Sn2PtS3Se3 in #8, +0.8% biaxial strain in the (001) plane / HSE06@PBE / calculated min. direct gap: 1.804 eV
ordered CdSe0.5Te0.5 in #160, on the lattice of Hg2SeTe / r2SCAN0+SOC / calculated min. direct gap: 1.538 eV
stishovite (silicon(IV) oxide) in #136, +1.2% shear strain between [100] and [001] / GW (G0W0@PBE) / calculated min. direct gap: 8.524 eV; vs experimental value: unstrained SiO2 (P42/mnm): optical gap = 8.75 eV (single crystal, 290 K, optical absorption threshold)
Rb3BiSbCl9 in #156, on the lattice of Cs3BiSbCl9 / HSE06@PBE / calculated min. direct gap: 3.699 eV